Crystal & Space group & Method & ΔEf [eV/atom] & experiment \\
\hline
Ba6P3Cl2 & C2/m, monoclinic & r2SCAN+rVV10 & -1.73 & - \\
Cs3Ca2Cl6 & I4/mmm, tetragonal & r2SCAN+rVV10 & -2.42 & - \\
Cs6Cl5 & C2/m & r2SCAN+rVV10 & -2.08 & - \\
CeSm5N6 & C2/m, monoclinic & r²SCAN & -1.75 & - \\
GdPt & Pnma & PBE0 & -1.28 & formation enthalpy -218.6 kJ/mol (powder, direct synthesis calorimetry) \\
CoAuZn6 & P-1, triclinic & r²SCAN & -0.05 & - \\
VFeSb & P-3m1 & r²SCAN & 0.05 & - \\
Cs6TlTe4 & P63mc, hexagonal & r2SCAN+rVV10 & -1.12 & - \\
Ca4RhSn & C2/c & r²SCAN & -0.52 & - \\
NpNBr & P4/nmm & r2SCAN+rVV10 & -1.84 & - \\
La6TcCl10 & P1, triclinic & r2SCAN+rVV10 & -2.28 & - \\
Rb3U2S7 & C2/m, monoclinic & r2SCAN+rVV10 & -1.52 & - \\
LaYC & C2/m & r2SCAN+rVV10 & -0.29 & - \\
cubic vanadium monoxide & - & PBE0 & -2.51 & formation enthalpy -2.23 eV/atom (298 K) \\
chalcopyrite cadmium tin arsenide & - & MS2 & -0.10 & formation enthalpy -60.7 kJ/mol \\
Ba8As3P2 & P2/m, monoclinic & r2SCAN+rVV10 & -1.18 & - \\
K2CoTe3O12 & R-3m, rhombohedral & r²SCAN & -1.26 & - \\
Ba2Ni2In & C2/m, monoclinic & r2SCAN+rVV10 & -0.16 & - \\
SnSb3(PO4)4 & Pm, monoclinic & r²SCAN & -2.00 & - \\
RbNaBiF6 & P-31c, trigonal & r²SCAN & -2.59 & - \\
K2NpSnCl8 & P2/m, monoclinic & r2SCAN+rVV10 & -1.96 & - \\
antimony arsenide & R3m, rhombohedral & OFR2 & -0.01 & - \\
Magnéli phase tetravanadium heptoxide & - & r2SCAN0 & -2.97 & formation enthalpy -635 kcal/mol (298 K) \\
gamma-CuTi-type TiAg & - & r2SCANh & -0.04 & formation enthalpy -3.199 kJ/mol, or -0.01658 eV/atom (powder, direct synthesis calorimetry) \\